DFT results

- monoclinic Sb2SiS5 (P21/c, #14): r2SCAN+rVV10 V/N 26.9 A^3/atom
- tetragonal ZrNbFe2Ru2Sn2 (P-4m2, #115), double counting: fixed, bands: r2scan, kelvin: 600: r2SCAN+DMFT at 600 K with a fixed double counting proportion of states on the magnetic ions at the poorer edge of the DMFT band gap, defined as 0 if the gap is absent or set by a broad band 0.00 %
- cubic Na3SbSe4: G0W0 with spin-orbit coupling calculated VBM–CBM gap 2.48 eV
- triclinic Cr2Mo2Te5 (P-1, #2): r2SCAN+rVV10 theoretical density 6.98 g/cm3, energy above the lowest-energy combination of other phases 43 meV per atom, E_coh 3.88 eV per atom, density of states at the Fermi energy 0.42 per eV per atom
- triclinic Bi2RuO5 (P1, #1): r2SCAN+rVV10 (remark: the magnetic order is undecided) magnetic moment per atom 0.06 Bohr magnetons per atom
- tetragonal ScFe2Ir4Zn (P4/mmm, #123): DFT (r2SCAN) bulk elastic modulus 227 GPa
- Ti4O5 (I4/m): DFT (r2SCAN) calculated VBM–CBM gap 0.00 eV
- orthorhombic ScRuSn2 (Pnma, #62): DFT (r2SCAN) theoretical density 7.98 g/cm3, energy above the lowest-energy combination of other phases 34 meV per atom, E_coh 4.67 eV per atom, density of states at the Fermi energy 0.54 per eV per atom
- orthorhombic Ru2VO4F2 (Pmn21, #31): r2SCAN+U magnetic moment per atom 0.24 Bohr magnetons per atom
- tetragonal BaCuCdAlSe4(100) (I-4, #82): r2SCAN+rVV10 surface formation energy 0.48 J/m^2
- triclinic Cu3Si4O10(OH)2 (P-1, #2): r2SCAN+U+rVV10 (remark: the magnetic order is undecided) largest atom-resolved magnetic moment 0.75 μ_B, net magnetization 0.05 T, energy by which FM order is favored over the best competing order -3 meV per magnetic atom
- VBSeS3 (C2/m): r2SCAN+rVV10 theoretical density 3.55 g/cm3, energy above the lowest-energy combination of other phases 39 meV per atom, E_coh 4.55 eV per atom, density of states at the Fermi energy 0.24 per eV per atom
- rhombohedral ZnTa2N4 (R-3, #148): DFT (r2SCAN) V/N 15.1 A^3/atom
- triclinic AgBi2SbO6 (P-1, #2): r2SCAN+rVV10 V/N 14.7 A^3/atom
- cubic ZrV2O4 (Fd-3m, #227): r2SCAN+U E_form -2.77 eV per atom
- rhombohedral BiFe2CrO6 (R3, #146): r2SCAN+U V/N 11.3 A^3/atom
- ScAlNb2Te6 (P3m1): r2SCAN+rVV10 (remark: the magnetic order is undecided) magnetic moment per atom 0.05 Bohr magnetons per atom
- rhombohedral Ga5Ge2 (R3m, #160): DFT (r2SCAN) magnetic moment per atom 0.00 Bohr magnetons per atom
- hexagonal FeCoP (P-62m, #189): DFT (r2SCAN) bulk elastic modulus 200 GPa
- Ag2ZnIn (Pmmn): a learned potential, Reuss's bound at 300 K, on a structure that the potential relaxed and DFT didn't KR (300 K, MLIP) 80.0 GPa
- BeB2N2 (Pnnm): DFT (r2SCAN) bulk elastic modulus 291 GPa
- triclinic RuV2O5 (P-1, #2): hybrid DFT (HSE06) magnetic moment per atom 0.25 Bohr magnetons per atom
- monoclinic Zn2Ti2O5 (Pm, #6): r2SCAN+U magnetic moment per atom 0.01 Bohr magnetons per atom
- NbP (P63/mmc): r2SCAN+rVV10 V/N 15.9 A^3/atom
- tetragonal MnTi2O4 (P41, #76): r2SCAN+U largest atom-resolved magnetic moment 4.02 μ_B, net magnetization 0.43 T, energy by which FM order is favored over the best competing order -23 meV per magnetic atom
- rock-salt MnO, double counting: following, kelvin: 600: PBEsol+DMFT at 600 K, paramagnetic band gap of the paramagnetic state from DMFT 2.9 eV, largest long-time local moment (z component, paramagnetic DMFT) 4.80 μ_B, maximum DMFT instantaneous local moment √⟨m_z²⟩ 4.85 μ_B; vs measured: MnO (Fm-3m): band gap 3.6 eV
- low quartz (SiO2): diffusion Monte Carlo on cohesion (with LDA's fixed nodes, against r2SCAN) DMC correction to the cohesive energy 0.05 eV per atom
- rhombohedral PtIn2Te5 (R-3m, #166): HSE06+D3 calculated VBM–CBM gap 0.00 eV
- orthorhombic Ba3Sc2P4 (Pnnm, #58): DFT (r2SCAN) calculated minimum vertical gap between the valence and conduction bands 1.33 eV
- triclinic Rb4Ti2NH2OF15 (P1, #1): hybrid DFT (HSE06) calculated VBM–CBM gap 5.01 eV
- monoclinic BiCoMn2O6 (Pc, #7): r2SCAN+U+rVV10 theoretical density 7.35 g/cm3, energy above the lowest-energy combination of other phases 61 meV per atom
- tetragonal CaGeP (P4/nmm, #129): DFT (r2SCAN) E_form -0.79 eV per atom